Simulation summary

Calculations on SnIn7Au4 (P-43m) with PBE yield a lattice parameter a of 6.668 Å, a crystal density of 9.578 g cm⁻³ and a mean nearest-neighbour distance of 2.886 Å.
Calculations on CoCrO3 (R3c) with PET-OMat-S (machine-learned potential) (remark: not the ground state) yield a V/N of 9 Å^3/atom.
As measured, WTe2 (1T' monolayer, Pmn21) has a band gap of 0.06 eV (monolayer, film, ARPES). With HSE06@PBE, we obtain for 2H-WTe2 (P6_3/mmc) a calculated band gap Eg of 1.2 eV.
Calculations on SiGe (P-3m1) with r2SCAN yield a crystal density of 3.929 g cm⁻³, a mean nearest-neighbour distance of 2.383 Å, a lattice parameter a of 3.912 Å, a c lattice constant of 12.85 Å and a mean bond length between the Si site and its 4 nearest neighbours of 2.393 Å.
Calculations on a free-standing 2D crystal of Pb2SSe with r2SCAN+rVV10 (remark: doubtful) yield a CBM effective mass of 0.16 m0.
With PBE, we obtain for NbVLi2O6 (R-3) a formation energy per atom of -2.4 eV per atom.
Calculations on Au2SrS4 (I4_1/a) with LDA yield a crystal density of 6.791 g cm⁻³, a mean nearest-neighbour distance of 2.425 Å, a lattice parameter a of 7.077 Å, a c lattice constant of 11.91 Å and a mean bond length between the S site and its 2 nearest neighbours of 2.339 Å.
Calculations on GeSiC2 (R3m) ((11-20) in-plane biaxial strain of -0.5%) with GFN1-xTB (tight binding) yield an energy difference ΔE with respect to the unstrained lattice of 0.772 meV per atom and a direction-averaged in-plane stress σip (positive for tension) of -2.119 GPa.
Calculations on a free-standing 2D crystal of Pt3TeS2Se3 with LDA yield an ionization potential of 5.9 eV.
With MEAM (force field), we obtain for Mg2Li (P6_3/mmc) (ε_[0001] = -1%, uniaxial) an energy difference ΔE with respect to the unstrained lattice of 0.253 meV per atom and a uniaxial stress (tension positive) of -0.365 GPa.
Calculations on Sc2InAl2N5 (R-3m) (+1.5% biaxial strain in the (0001) plane) with PET-MAD-S 1.6 (machine-learned potential) yield a V/N of 11 Å^3/atom.
With rigid-ion Morse (force field), we obtain for MgZn2O3 (Imm2) (-2.4% uniaxial strain along [001]) an energy difference ΔE with respect to the unstrained lattice of 0.761 meV per atom and a uniaxial stress (tension positive) of -0.785 GPa.
Experiment gives TiMgO3 (R-3) at ambient pressure a volume of 10.25 Å³/atom (diffraction). With PBE, we obtain for cubic perovskite TiMgO3 (P = 8 GPa) a V/N of 11 Å^3/atom.
Calculations on Sn2Cu2AuAg3 (Amm2) with LAK yield an electronic density of states near the Fermi level (within about 0.2 eV) of 0.277 states/eV per atom.
With PBEsol, we obtain for a free-standing 2D crystal of In2SbF (remark: doubtful) an ionization potential of 4.3 eV.
With SevenNet-l3i5 (machine-learned potential), we obtain for CaSrO2 (R-3m) a c44 of 61.15 GPa, a Poisson's ratio (Voigt–Reuss–Hill average) of 0.232, a speed of sound (longitudinal, polycrystalline) of 6.354 km s⁻¹, a S-wave velocity of the polycrystalline material of 3.752 km s⁻¹ and a ΘD (elastic) of 492.4 K.
When CdCuSb (F-43m) is measured, a = 6.275 Å (cubic). Calculations on half-Heusler CdCuSb with PBEsol yield a crystal density of 8.084 g cm⁻³, a mean nearest-neighbour distance of 2.708 Å, a lattice parameter a of 6.254 Å and a mean bond length between the Cu site and its 8 nearest neighbours of 2.708 Å.
Experimentally, unstrained ZnBaOS (Cmcm) has a volume of 19.47 Å³/atom (240 K, diffraction). With r2SCAN, we obtain for ZnBaOS (Cmcm) (ε_[100] = -1%, uniaxial) a V/N of 19 Å^3/atom.
Calculations on ZrLi8O6 (R-3) ([11-20]–[1-100] shear strain: +5.4%) with PBEsol yield an energy difference ΔE with respect to the unstrained lattice of 5.084 meV per atom and a τ_shear of 3.401 GPa.
Calculations on SnSi11 (C2) (lattice parameters set to GeSi11 values) with PBE (remark: doubtful) yield a CBM effective mass of 0.33 m0.
With GFN1-xTB (tight binding), we obtain for In3Ga2AlN6 (P3m1) a Hill shear modulus of 36.62 GPa, an E_VRH of 96.24 GPa, a c11 of 136.0 GPa, a c12 of 59.92 GPa, a c13 of 55.38 GPa and a c33 of 164.5 GPa.
With PET-MAD-S 1.6+D3(BJ) (machine-learned potential), we obtain for Sb2SSeTe (R3m) ((0001) in-plane biaxial strain of -0.75%) an energy difference ΔE with respect to the unstrained lattice of 0.735 meV per atom and a direction-averaged in-plane stress σip (positive for tension) of -0.575 GPa.
In experiments on BN (R3m), the highest zone-centre phonon is 1366 cm⁻¹ (rhombohedral, ABC stacking, powder, Raman spectroscopy). Calculations on r-BN (R3m) with rev-vdW-DF2 (remark: without LO-TO splitting) yield a highest phonon wavenumber at q = 0 (without LO–TO splitting) of 1342 cm^-1.
With PBE, we obtain for Nb3VO8 (Cmmm) a magnetic moment of 0.3 μB per atom.